As measured, LuZn (Pm-3m) has a volume of 21.27 Å³/atom (diffraction). Calculations on B2 LuZn (Pm-3m) with HSE06 yield a volume per atom of 21.6 Å³/atom. With GAM, we obtain for ordered In$_{0.5}$Ga$_{0.25}$Al$_{0.25}$P (P3m1, #156) (P = 8 GPa) a volume per atom of 21.3 Å³/atom. Calculations on Al8NP7 (P-4m2) (at 6 GPa) with PBEsol yield a volume per atom of 17.8 Å³/atom. With HSE06, we obtain for ordered Cd$_{0.6}$Zn$_{0.4}$Te (R3m, #160) (-1.5% [11$\bar{2}$0] uniaxial strain) a volume per atom of 32.6 Å³/atom. With BLYP, we obtain for NaTlSSe (I212121) (remark: doubtful: it relaxed to a cell whose proportions differ from the given one's by over 8%) a volume per atom of 33.5 Å³/atom. With PBEsol, we obtain for Cl6 Cs1 Mo1 Na1 (P312, #149) a volume per atom of 33.2 Å³/atom. Experimentally, AgGaO2 (Pna21) has a volume of 13.59 Å³/atom (293 K, diffraction). With LAK, we obtain for α-AgGaO2 (R-3m) a volume per atom of 12.6 Å³/atom. With HSE06, we obtain for As1 Ga5 N4 (Imm2, #44) a volume per atom of 13.2 Å³/atom. With LDA, we obtain for ordered AuGaS$_{1.5}$Se$_{0.5}$ (P3m1, #156) (P = 3 GPa) a volume per atom of 21.4 Å³/atom. Calculations on Fe4 Pd1 Pt3 (I4/mmm, #139) with HSEsol yield a volume per atom of 13.7 Å³/atom. With PET-MAD-S 1.6 (machine-learned potential), we obtain for HfNb2 (Cmcm) a volume per atom of 19.5 Å³/atom. With PBEsol, we obtain for La4 S3 Sn1 (I4/mmm, #139) a volume per atom of 27.0 Å³/atom. With vdW-DF3-opt1, we obtain for SrIrGe2 (R-3m) (+2.25% biaxial strain in the (0001) plane) a volume per atom of 21.2 Å³/atom. With r²SCAN, we obtain for N1 O2 Sb1 Sr1 (Ima2, #46) a volume per atom of 13.1 Å³/atom. With OFR2, we obtain for Ni1 Pd5 (P4/mmm, #123) a volume per atom of 14.0 Å³/atom. Calculations on ordered K$_{0.5}$Rb$_{0.5}$HF$_2$ (I422, #97) (P = 2 GPa) with r2SCAN+D3(BJ)-ATM yield a volume per atom of 13.4 Å³/atom. Calculations on Pb1 Si1 Sn2 (R3m, #160) with MS1 yield a volume per atom of 32.5 Å³/atom. With PET-OMat-S (machine-learned potential), we obtain for Ge2 La1 Mg1 Pt1 (I$\bar{4}$m2, #119) a volume per atom of 20.4 Å³/atom. With r2SCAN+D4, we obtain for Ca1 Cl1 N1 Sr1 (P$\bar{6}$m2, #187) a volume per atom of 20.8 Å³/atom. Calculations on F6 In1 Zn1 (R$\bar{3}$, #148) with r²SCAN yield a volume per atom of 13.4 Å³/atom. Calculations on Nb1 Ni1 Sn1 (F$\bar{4}$3m, #216) with HSE12s yield a volume per atom of 17.4 Å³/atom. Calculations on bismuth oxysulfide (P$\bar{3}$m1, #164) (ε$_{biax}$ = -1% in the (0001) plane) with AM05 yield a volume per atom of 18.0 Å³/atom. Calculations on As2 Ba1 Cr1 Ni1 (I$\bar{4}$m2, #119) (ε$_{biax}$ = +1.2% in the (100) plane) with PET-OMat-S (machine-learned potential) yield a volume per atom of 21.4 Å³/atom. Calculations on indium(I) sulfide (P$\bar{3}$m1, #164) with BEEF-vdW yield a volume per atom of 29.5 Å³/atom.